Computed values

[vdW-DF2] Ca₂In₂S₅ (P3̄m1), +1.6% biaxial strain parallel to (0001): volume = 27.8 Å³ per atom
[PBEsol] SrBi2O6 (P-31m), at 3 GPa: volume = 15.3 Å³ per atom [observed: SrBi2O6 (P-31m) at ambient pressure: volume 15.77 Å³/atom (diffraction)]
[Tersoff (force field)] BeO (P6₃/m): volume = 9.4 Å³ per atom [observed: BeO (P63mc): volume 6.90 Å³/atom (diffraction)]
[r2SCAN] kesterite Cu₂ZnSnS₄, -1.2% biaxial strain parallel to (001): volume = 19.6 Å³ per atom [observed: unstrained Cu2ZnSnS4 (I-4): volume 20.02 Å³/atom (293 K, diffraction)]
[rMS-RPBEl] RuIn₃ (P4₂/mnm), ε_[110] = +1.6%, uniaxial: volume = 22.7 Å³ per atom
[PBEsol] open-framework Si (Si24): volume = 21.6 Å³ per atom [observed: Si (Fd-3m): volume 20.02 Å³/atom (298 K, diffraction)]
[r2SCAN] VWB2 (Amm2), at 10 GPa: volume = 9.4 Å³ per atom
[PBEsol] CsHO (Cmc2₁) (remark: doubtful: it relaxed to a cell whose proportions differ from the given one's by over 8%): volume = 17.5 Å³ per atom
[PET-OMat-S (machine-learned potential)] AgCuHgSiSe₄ (I4̄): volume = 24.9 Å³ per atom
[PET-OMAD-S+D3(BJ) (machine-learned potential)] Sb2Se2Te (R-3m), at 6 GPa: volume = 24.0 Å³ per atom [observed: Sb2Se2Te (R3m) at ambient pressure: volume 28.79 Å³/atom (diffraction)]
[rev-vdW-DF2] ScHf3Zr (Cm): volume = 22.5 Å³ per atom
[LDA] HfSnS₂Se₂ (P3̄m1), -1.5% biaxial strain parallel to (0001): volume = 21.9 Å³ per atom
[HISS] In₆P₃AsSb₂ (P3m1), ε_[11̄00] = -1.5%, uniaxial: volume = 28.2 Å³ per atom
[PBEsol] InHfIr₂ (I4/mmm): volume = 16.6 Å³ per atom
[r2SCAN] Sc3ZrCu2 (P4/mmm): volume = 19.2 Å³ per atom
[PET-OMAD-S (machine-learned potential)] Al₄PAs₃ (P4̄m2): volume = 22.2 Å³ per atom
[PBEsol] BeO₂ (Pa3̄): volume = 6.5 Å³ per atom
[BEEF-vdW] GaBrI₂ (Cm): volume = 44.4 Å³ per atom
[r²SCAN+D3(BJ)-ATM] ZnRh2O4 (Fd-3m): volume = 11.0 Å³ per atom [observed: volume 11.12 Å³/atom (diffraction)]
[LAK] ZrMoGe₄ (Cmmm): volume = 17.1 Å³ per atom
[r2SCAN] B7N4P3 (I-4m2), at 1.5 GPa: volume = 8.1 Å³ per atom
[B3PW91] Mg₃Zn₂HgS₆ (P3m1): volume = 22.4 Å³ per atom
[HSE06] AgZnAlSe₃ (P1): volume = 24.3 Å³ per atom
[r2SCAN] Ru₅Pt (P6̄2m): volume = 13.8 Å³ per atom